First-principles data

orthorhombic CaI2 (calcium iodide) (#58), +0.8% uniaxial strain along [010] / DFT (PBEsol) / longest I–X distance (X = first-shell neighbor) 3.131 angstrom / mean strain normal to the load axis -0.326 %
GeSb2SeTe3, 2D sheet, +1% uniaxial strain along a shortest lattice vector, other dimensions held / GLLB-SC / me* 0.12 m_e
hexagonal Cl3CsMg, -3.6% biaxial strain in the (0001) plane / DFT (PBE) / energy relative to the unstrained structure 9.398 meV/atom / average in-plane stress (tensile positive) -1.409 GPa
BaCuGaP2 (I-4m2) / DFT (PBEsol) (remark: doubtful) / N(E) within ~0.2 eV of EF 0.116 states/eV per atom
tetragonal Cu2InGaTe4 (copper indium gallium telluride) (#82) / DFT (PBEsol) / mean atomic volume 28.2 A^3/atom
B19 IrMo (#51), +2% uniaxial strain along [010] / DFT (PBEsol) / mean atomic volume 14.7 A^3/atom [experimental value: unstrained IrMo (Pmma): volume 14.64 Å³/atom (diffraction)]
Al4S2SeTe, 2D sheet / LAK (remark: doubtful) / me* 0.46 m_e
orthorhombic W-Fe compound WFe (#65), -2.4% biaxial strain in the (001) plane / r2SCAN meta-GGA / magnetic moment 0.00 μB per atom
L10 CuNi (#123), +1% uniaxial strain along [100] / DFT (PBEsol) (remark: without LO-TO splitting) / maximum zone-center phonon frequency (no LO-TO splitting) 289 1/cm
trigonal GeSiW (#153), -1.5% uniaxial strain along [0001] / r2SCAN meta-GGA / calculated band-gap energy 0.00 eV
ZnIn2Se4 (I-4), +1% biaxial strain in the (001) plane / PET-OMAD-S (machine-learned potential) / energy relative to the unstrained structure 0.750 meV/atom / average in-plane stress (tensile positive) 0.454 GPa
monoclinic InGa4AlN6 (indium gallium aluminum nitride) (#8) / DFT (PBEsol) / cell parameter a 11.90 angstrom / cell parameter along the b axis 3.221 angstrom / c-axis length 7.688 angstrom / crystal density 5.898 g/cm3 / average nearest-neighbour interatomic distance 1.941 angstrom / cell angle beta (conventional cell) 105.3 °